{"compound": "zinc blende Al0.67Sc0.33N with Ca on 2.08% of the cation sites and O on 2.08% of the anion sites", "system": "stress-free, one quasi-random Al31Sc16CaN47O cell", "method": "r²SCAN+rVV10", "remark": "not checked against measurements", "lattice constant a [Å]": 4.546}
{"compound": "zinc blende Ga0.75Sc0.25N with In on 8.33% of the cation sites", "system": "stress-free, one quasi-random Ga32Sc12In4N48 cell", "method": "DFT-PBEsol", "remark": "not checked against measurements", "lattice constant a [Å]": 4.625}
{"compound": "anatase-type TiO2 with Ti-site co-doping by 1 Ga and 1 Ta per 16 formula units", "system": "lowest-energy ordering found, stress-free Pmm2 structure, ideal anatase setting with a ≤ b", "method": "DFT-PBEsol", "remark": "not checked against measurements", "lattice constant a [Å]": 3.773, "lattice constant b [Å]": 3.776, "lattice constant c [Å]": 9.628, "volume per formula unit [Å³]": 34.29}
{"compound": "polar orthorhombic (Pca21) Hf0.5Zr0.5O2 with Lu on 12.5% of the cation sites and Nb on 12.5% of the cation sites", "system": "stress-free, one quasi-random Hf12Zr12Lu4Nb4O64 cell", "method": "DFT-PBEsol", "remark": "not checked against measurements", "lattice constant a [Å]": 5.246, "lattice constant b [Å]": 5.036, "lattice constant c [Å]": 5.064}
{"compound": "sphalerite-type Al0.75Sc0.25N with Ca and Zr occupying 2.08% and 2.08% of the cation sublattice, respectively", "system": "no applied stress, one SQS realization with cell contents Al34Sc12ZrCaN48", "method": "DFT-r2SCAN", "remark": "not checked against measurements", "lattice constant a [Å]": 4.527}
{"compound": "(001) TiO2/ZrO2 SL (anatase)", "system": "2 cation planes alternating with 2, at zero stress, P21/m space group, undistorted anatase axes ordered a ≤ b", "method": "DFT (LDA)", "remark": "not checked against measurements", "lattice constant a [Å]": 3.809, "lattice constant b [Å]": 3.873, "lattice constant c [Å]": 10.064, "volume per formula unit [Å³]": 37.06, "largest deviation of a cell angle from 90° [degrees]": 3.3}
{"compound": "wurtzite GaN doped with 16.7% Sc on the cation sites", "system": "(0001) film, equibiaxial strain 0%, one SQS realization, cell contents Ga40Sc8N48", "method": "DFT-r2SCAN", "remark": "not checked against measurements", "lattice constant a [Å]": 3.242, "lattice constant c [Å]": 5.207}
{"compound": "cation-deficient wurtzite Al0.83Sc0.17N with 4.17% of cation sites vacant to compensate O on 12.5% of anion sites", "system": "no applied stress, one SQS realization with cell contents Al38Sc8N42O6", "method": "DFT-PBEsol", "remark": "not checked against measurements", "lattice constant a [Å]": 3.194, "lattice constant c [Å]": 4.964}
{"compound": "wurtzite GaN doped with 41.7% Er on the cation sites", "system": "no applied stress, one SQS realization with cell contents Ga28Er20N48", "method": "DFT-r2SCAN", "remark": "not checked against measurements", "lattice constant a [Å]": 3.445, "lattice constant c [Å]": 5.337}
{"compound": "180° DW on (11-20) in wurtzite-type Al0.500Mg0.250Ti0.250N", "system": "armchair IDB, one random alloy configuration, 240 sites", "method": "r²SCAN+rVV10", "lattice constant a (of a single domain) [Å]": 3.230, "lattice constant c (of a single domain) [Å]": 4.997}
{"compound": "ZrO2:(Gd,Ta) in the polar Pca2₁ phase, on 6.25% and 6.25% of cation sites respectively", "system": "no applied stress, one SQS realization with cell contents Zr28Gd2Ta2O64", "method": "DFT-HSE06", "remark": "not checked against measurements", "lattice constant a [Å]": 5.279, "lattice constant b [Å]": 5.073, "lattice constant c [Å]": 5.098}
{"compound": "8-formula-unit perovskite SrTiO3 cell containing 1 Ti in place of Sr and 1 vacant Sr site", "system": "lowest-energy configuration found, zero stress, space group P1, pseudocubic axes with a ≤ b ≤ c", "method": "r²SCAN+rVV10", "remark": "not checked against measurements; functionals give different space groups", "lattice constant a [Å]": 3.845, "lattice constant b [Å]": 3.848, "lattice constant c [Å]": 3.988, "volume per formula unit [Å³]": 58.99, "mean bond angle at the anions that join octahedra [degrees]": 162.0, "largest deviation of a cell angle from 90° [degrees]": 1.2}
{"compound": "Ni4YAs2", "space_group": "P4_2/mnm, No. 136", "method": "DFT-r2SCAN", "lattice constant a [Å]": 7.218, "lattice constant c [Å]": 3.728}
{"compound": "layered hexagonal (held flat) Al0.67Sc0.33N with O on 12.5% of the anion sites and compensating vacancies on 4.17% of the cation sites", "system": "stress-free, one quasi-random Al30Sc16N42O6 cell", "method": "r²SCAN+rVV10", "remark": "not checked against measurements", "lattice constant a [Å]": 3.429, "lattice constant c [Å]": 4.272}
{"compound": "Sr3Ti2O7:Zr (Ruddlesden-Popper structure, 2 Zr in place of Ti per 2 f.u.)", "system": "lowest arrangement found, stress-free, space group P21, the ideal Ruddlesden-Popper cell's axes a ≤ b", "method": "DFT (LDA)", "remark": "not checked against measurements", "lattice constant a [Å]": 3.971, "lattice constant b [Å]": 3.971, "lattice constant c [Å]": 20.228, "volume per formula unit [Å³]": 159.44, "mean bond angle at the anions that join octahedra [degrees]": 166.0, "largest deviation of a cell angle from 90° [degrees]": 0.7}
{"compound": "wurtzite Al0.75Sc0.25N carrying Be on the cation sublattice at 2.08% site occupancy and O on the anion sublattice at 2.08% site occupancy", "system": "no applied stress, one SQS realization with cell contents Al35Sc12BeN47O", "method": "r²SCAN+rVV10", "remark": "not checked against measurements", "lattice constant a [Å]": 3.220, "lattice constant c [Å]": 4.983}
{"compound": "zinc blende AlN doped with 4.17% In on the cation sites", "system": "no applied stress, one SQS realization with cell contents Al46In2N48", "method": "DFT-r2SCAN", "remark": "not checked against measurements", "lattice constant a [Å]": 4.395}
{"compound": "layered hexagonal (held flat) AlN with Lu on 8.33% of the cation sites", "system": "stress-free, one quasi-random Al44Lu4N48 cell", "method": "DFT-PBEsol", "remark": "not checked against measurements", "lattice constant a [Å]": 3.352, "lattice constant c [Å]": 4.212}
{"compound": "TiO2:Al (rutile, 2 Al_Ti + 1 V_O in 16 f.u.)", "system": "most stable structure found, monoclinic Cm, (001) film epitaxially constrained to RuO2, axes referred to ideal rutile with a ≤ b", "method": "DFT-PBEsol", "remark": "not checked against measurements; the rutile cell can't hold a distortion that may lower it", "lattice constant a [Å]": 4.466, "lattice constant b [Å]": 4.466, "lattice constant c [Å]": 2.983, "volume per formula unit [Å³]": 29.74, "largest deviation of a cell angle from 90° [degrees]": 1.1}
{"compound": "ZrO2:Ge (Pca2₁, Ge on 6.25% of cation sites)", "system": "no applied stress, one SQS realization with cell contents Zr30Ge2O64", "method": "DFT-PBEsol", "remark": "not checked against measurements", "lattice constant a [Å]": 5.279, "lattice constant b [Å]": 5.033, "lattice constant c [Å]": 5.058}
{"compound": "Sr/F co-substituted anatase TiO2 with 1 Sr on the Ti sublattice and 2 F on the O sublattice per 16 f.u.", "system": "lowest-energy configuration in the search, zero-stress geometry, symmetry P-4m2, a ≤ b along the parent anatase axes", "method": "r²SCAN+rVV10", "remark": "not checked against measurements", "lattice constant a [Å]": 3.778, "lattice constant b [Å]": 3.778, "lattice constant c [Å]": 10.016, "volume per formula unit [Å³]": 35.74}
{"compound": "Ta2CrB2", "space_group": "P4/mbm", "method": "DFT-r2SCAN", "lattice constant a [Å]": 5.914, "lattice constant c [Å]": 3.224, "experiment": "a = 5.905, c = 3.231 Å (powder, experimental cell quoted from ICSD 613557)"}
{"compound": "polar orthorhombic ZrO2 (space group 29) with cation-site Sc at 6.25% and compensating O vacancies on 1.56% of the O sublattice", "system": "(001) film, equibiaxial strain 0%, one SQS realization, cell contents Zr30Sc2O63", "method": "DFT (LDA)", "remark": "not checked against measurements", "lattice constant a [Å]": 5.201, "lattice constant b [Å]": 5.015, "lattice constant c [Å]": 5.041}
{"compound": "polar orthorhombic (Pca21) ZrO2 with Y on 3.12% of the cation sites and Nb on 3.12% of the cation sites", "system": "stress-free, one quasi-random Zr30YNbO64 cell", "method": "DFT-PBEsol", "remark": "not checked against measurements", "lattice constant a [Å]": 5.260, "lattice constant b [Å]": 5.054, "lattice constant c [Å]": 5.075}
{"compound": "wurtzite AlN doped with 6.25% B on the cation sites", "system": "no applied stress, one SQS realization with cell contents Al45B3N48", "method": "DFT-r2SCAN", "remark": "not checked against measurements", "lattice constant a [Å]": 3.075, "lattice constant c [Å]": 4.931}
{"compound": "lithium- and boron-codoped wurtzite ZnO, with 8.33% and 8.33% of cation sites occupied, respectively", "system": "no applied stress, one SQS realization with cell contents Zn40Li4B4O48", "method": "DFT (LDA)", "remark": "not checked against measurements", "lattice constant a [Å]": 3.152, "lattice constant c [Å]": 5.047}
{"compound": "cell of 16 MgO formula units in the NaCl structure with 2 Be substituting for Mg", "system": "monoclinic Cm, one special quasirandom structure, stress-free, pseudocubic axes a ≤ b ≤ c", "method": "DFT (LDA)", "remark": "not checked against measurements", "lattice constant a [Å]": 4.135, "lattice constant b [Å]": 4.135, "lattice constant c [Å]": 4.144, "volume per formula unit [Å³]": 17.71, "largest deviation of a cell angle from 90° [degrees]": 0.5}
{"compound": "polar orthorhombic HfO2 (space group 29) with cation-site In at 6.25% and compensating O vacancies on 1.56% of the O sublattice", "system": "(001) film, equibiaxial strain -2%, one SQS realization, cell contents Hf30In2O63", "method": "r²SCAN+rVV10", "remark": "not checked against measurements", "lattice constant a [Å]": 5.127, "lattice constant b [Å]": 4.928, "lattice constant c [Å]": 5.131}
{"compound": "wurtzite AlN doped with 8.33% Ga on the cation sites", "system": "no applied stress, one SQS realization with cell contents Al44Ga4N48", "method": "DFT (LDA)", "lattice constant a [Å]": 3.093, "lattice constant c [Å]": 4.965}
{"compound": "polar orthorhombic HfO2 (space group 29) with cation-site Fe at 18.8% and compensating O vacancies on 4.69% of the O sublattice", "system": "no applied stress, one SQS realization with cell contents Hf26Fe6O61", "method": "r²SCAN+rVV10", "remark": "not checked against measurements", "lattice constant a [Å]": 5.183, "lattice constant b [Å]": 5.000, "lattice constant c [Å]": 5.029}
{"compound": "rutile polymorph of TiO2", "system": "(100) film at -2% biaxial strain, space group Pnnm, the ideal rutile cell's axes", "method": "DFT-PBEsol", "remark": "not checked against measurements", "lattice constant a [Å]": 4.705, "lattice constant b [Å]": 4.501, "lattice constant c [Å]": 2.880, "volume per formula unit [Å³]": 30.50}
{"compound": "polar orthorhombic HfO2 (space group 29) with cation-site Tb at 12.5% and compensating O vacancies on 3.12% of the O sublattice", "system": "no applied stress, one SQS realization with cell contents Hf28Tb4O62", "method": "r²SCAN+rVV10", "remark": "not checked against measurements", "lattice constant a [Å]": 5.251, "lattice constant b [Å]": 5.062, "lattice constant c [Å]": 5.114}